Calculated properties

PBE predicts that Zr₃Ga₂ (P4/mbm, no. 127) has a formation energy of -0.55 eV/atom.
PBEsol gives MoP (I41md) (on the lattice of TaP) a θ_D from the mean sound velocity of 504.6 K. Measurements on unstrained MoP (hexagonal WC-type, P-6m2) find a Debye temperature of 573 K (single crystal, calorimetric, specific heat).